- ordered CsK2Sb0.5P0.5 (R-3m): r2SCAN+rVV10 ρ_calc 3.33 g cm⁻³, cohesive energy per atom 1.92 eV per atom
- RbFeCl3 (P63/mmc): r2SCAN enthalpy of formation -1.6 eV per atom
- Na2YAuO3 (P4/mmm): r2SCAN+rVV10 enthalpy of formation -2.1 eV per atom
- MnMoBr5 (C222_1): r2SCAN+U+rVV10 largest local moment 4.46 Bohr magnetons, magnetization 0.00 T, energy advantage of parallel spin alignment over the best alternative arrangement -99 meV per magnetic atom
- CaMg2Cu3As3 (Amm2): HSE06 enthalpy of formation -0.6 eV per atom
- wolframite-type manganese tungstate: derived from a Pourbaix diagram (r2SCAN+rVV10, with tabulated energies of ions and oxides) max. ΔG_pbx per Mn atom (pH 0, 1.23 to 1.8 V) 2.01 eV
- GdCI (C2/m): r2SCAN+rVV10 calculated band gap 0.0 eV
- AcCoO3 (Imma): HSE06 calculated band gap 2.2 eV